Simulation summary

[HSE06] CaBiI2 (space group R-3m): theoretical minimum direct band gap = 1.17 eV
[PBEsol, from the Fermi surface] Sr2PtGaGe2 (space group P-6m2, no. 187): mean free-carrier plasma frequency ω_pl = 3.44 eV
[r2SCAN] Pb(OH)Cl (space group P6_3mc, no. 186): volume = 18.8 Å^3/atom [experiment: Pb(OH)Cl (C2/m): volume 17.49 Å³/atom (diffraction)]
[r2SCAN+rVV10] HgPdCl6 (space group P-31c, no. 163): principal EFG component V_zz at Cl = 27.45 10²¹ V/m², chlorine quadrupole asymmetry parameter = 0.48, ³⁵Cl nuclear quadrupole resonance frequency = 28.13 MHz, ³⁵Cl nuclear quadrupole coupling constant = 54.23 MHz
[LDA] Ti2B2C (space group R-3m, no. 166): volume = 8.8 Å^3/atom
[r2SCAN] Li3Ca4IrN4 (space group Cmmm, no. 65): bulk resistivity at room temperature = 7.0 uOhm cm
[r2SCAN with spin-orbit coupling] Cs4PbSe3 (space group Cm, no. 8): r²SCAN spin-splitting energy ΔE at the VBM = 1 meV, α_R (VBM, r2SCAN) = 0.03 eV Å, r²SCAN spin-splitting energy ΔE at the CBM = 45 meV, CBM Rashba splitting parameter calculated with r²SCAN = 0.29 eV Å, proportion of conduction band edge spin polarization along one axis, r2SCAN meta-GGA = 72 %
[r2SCAN] LiNiSb2 (space group P-3m1, no. 164): magnetic moment = 0.00 μB per atom
[r2SCAN] Pb2YSbO6 (space group Fm-3m): magnetic moment = 0.00 μB per atom
[r2SCAN] ScZnAl (space group Imma, no. 74): theoretical bandgap energy = 0.00 eV
[r2SCAN] TiNbO2 (space group R-3m, no. 166): mass density = 6.08 g/cm^3, ΔE vs. competing phases = 54 meV atom⁻¹, E_coh per atom = 6.68 eV atom⁻¹, Fermi-level density of states = 0.43 per eV per atom
[r2SCAN] Li4Be2AlGe (space group P-6m2, no. 187): volume = 15.2 Å^3/atom